Simulation summary

r²SCAN+SOC predicts that Ta2NbN3 (Cm) has an enthalpy of formation of -1.3 eV/atom.
DFT-PBEsol gives rhombohedral PdIr₂Ba (R3m) a lowest q = 0 optical phonon frequency ν_opt (minus sign if imaginary) of 57.66 cm^-1.
DFT-r2SCAN gives tetragonal Al₂CuAgTe₄ (I4̄2m) a cell volume per atom of 29 Å3/atom.
DFT-r2SCAN predicts that SrAg (R-3m) has a lowest q = 0 optical phonon frequency ν_opt (minus sign if imaginary) of 58.98 cm^-1.
OFR2 predicts that rhombohedral NbCu₃Se₃Te (R3m) has a calculated bandgap of 1.2 eV.
PET-OMat-S (machine-learned potential) gives tetragonal Al₂CuAg (I4̄m2) a Voigt–Reuss–Hill shear modulus of 14.06 GPa, an aggregate Young's modulus Y (VRH) of 40.07 GPa, an elastic modulus C11 of 120.9 GPa, an elastic modulus C12 of 82.45 GPa, an elastic modulus C13 of 57.27 GPa and an elastic modulus C33 of 160.5 GPa.
DFT-HSE06 gives trigonal Zr₆CN₅ (P3̄1m) (lattice fixed to that of Nb₆CN₅) a calculated bandgap of 0.0 eV.
DFT-PBEsol predicts that tetragonal Pd₃Pt₂ (I4/mmm) (ε_biax = +1.5% in the (110) plane, all other strains zero) has a DOS near EF (about ±0.2 eV) of 1.984 states/eV per atom, a ΔE vs. the undeformed cell of 10.02 meV per atom and a mean in-plane stress σ∥ (positive = tensile) of 6.824 GPa.
SCAN gives ZnYAl4 (P-3m1) an enthalpy of formation of -0.2 eV/atom.
TASK predicts that Bi3SbS4Br4 (P1) (+2.4% biaxial strain in the (100) plane) has a calculated bandgap of 2.4 eV.
DFT-HSE06 predicts that tetragonal CoFeCaP₂ (I4̄m2) has a bulk modulus K of 131 GPa.
LC-ωPBE predicts that trigonal ZrHfS₄ (P3̄m1) (1/1 superlattice) has a calculated bandgap of 6.4 eV.
DFT-r2SCAN gives tetragonal AgSc₃Mg₂ (P4/mmm) a ρλ figure of merit for c-axis transport of 16.27 10⁻¹⁶ Ω m².
DFT-r2SCAN gives CuScCl4 (I-4) a lattice parameter a of 5.512 Å, a lattice parameter c of 10.57 Å, a density ρ of 2.588 g/cc, an average nearest-neighbor distance ⟨dNN⟩ of 2.314 Å and a mean Sc–neighbor distance (4 nearest neighbors) of 2.359 Å.
r²SCAN+SOC gives hexagonal Zn₄AuHf (P6/mmm) a calculated bandgap of 0.0 eV.
SG4 predicts that tetragonal Al₂InP₂As (I4̄m2) (ε_biax = -4.5% in the (110) plane, all other strains zero) has a ΔE vs. the undeformed cell of 53.49 meV per atom and a mean in-plane stress σ∥ (positive = tensile) of -9.208 GPa.
DFT-PBEsol gives tetragonal Ga₃AlBa₂Te₈ (P4̄2m) a cell volume per atom of 34 Å3/atom.
DFT-PBEsol gives monoclinic Mg₄Cd₂SOTe₄ (C2) (remark: doubtful) a static εr of 11.
r²SCAN+rVV10 predicts that GeSn (Pmna) has a DOS near EF (about ±0.2 eV) of 0.072 states/eV per atom.
DFT-r2SCAN predicts that AlN (F-43m) (at 3 GPa) has a Tr(κL)/3 at 300 K of 335.8 W/(m K) and a κl,avg (300 K, no isotope scattering) of 336.5 W/(m K). In the lab, AlN (P63mc) at ambient pressure shows a thermal conductivity of 260 W/(m K) (substrate ceramic).
B1WC predicts that rhombohedral CuKCl₂ (R3̄m) (ε_biax = +2% in the (0001) plane, all other strains zero) has a calculated Eg^dir of 4.920 eV.
DFT-HSE06 gives cubic Mo₂TiNb (F4̄3m) (lattice fixed to that of NbWMo₂) a calculated bandgap of 0.0 eV.
rev-vdW-DF2 predicts that ZrSe2Cl2 (C2/m) has an enthalpy of formation of -1.5 eV/atom.
DFT-HSE06 gives orthorhombic TeO₂ (Fdd2) a cell volume per atom of 16 Å3/atom. Experiment gives TeO2 (P41212) a volume of 14.70 Å³/atom (diffraction).